ordered K0.5Na0.5S in P63/mmc
functional: derived from HSE06 under pressure (with r2SCAN+rVV10's cells and pressures)
size of the slope of the HSE06 band gap with the logarithm of the volume: 0.56 eV

VReCl6 in P-31m
functional: r²SCAN
volume: 25.9 Å³/atom

TiCdB in P63/mmc
functional: r²SCAN
bulk modulus: 123 GPa

Sr2ZnO2I2 in I4/mmm
functional: r2SCAN+rVV10
formation energy: -2.20 eV/atom

Ra2AgSb in Fm-3m
functional: r2SCAN+rVV10
volume: 38.0 Å³/atom

Ga4P5H3 in P1
functional: r²SCAN
volume: 17.6 Å³/atom

bcc Al
functional: r²SCAN
volume: 16.2 Å³/atom
measured: Al (Fm-3m): volume 16.60 Å³/atom (diffraction)

PdCr2Se4 in Fd-3m
functional: r²SCAN
density: 6.03 g/cm³
energy above competing phases: 72 meV/atom
cohesive energy: 3.66 eV/atom
states at Fermi level: 0.45 per eV per atom

RuZnGe in Fdd2
functional: HSE06
calculated least direct gap: 1.04 eV

K3UO2F5 in I41/a
functional: DD-r2SCANH with spin-orbit coupling
calculated band gap: 8.17 eV

Cs3AlICl5 in F-43m
functional: GGA-PBE
density: 3.03 g/cm³
energy above competing phases: 54 meV/atom
cohesive energy: 3.18 eV/atom

K3W2Cl9 in R3
functional: r2SCAN+U
formation energy: -1.58 eV/atom
measured: K3W2Cl9 (P63/m): formation enthalpy -2355 kJ/mol (298 K, combustion and solution calorimetry)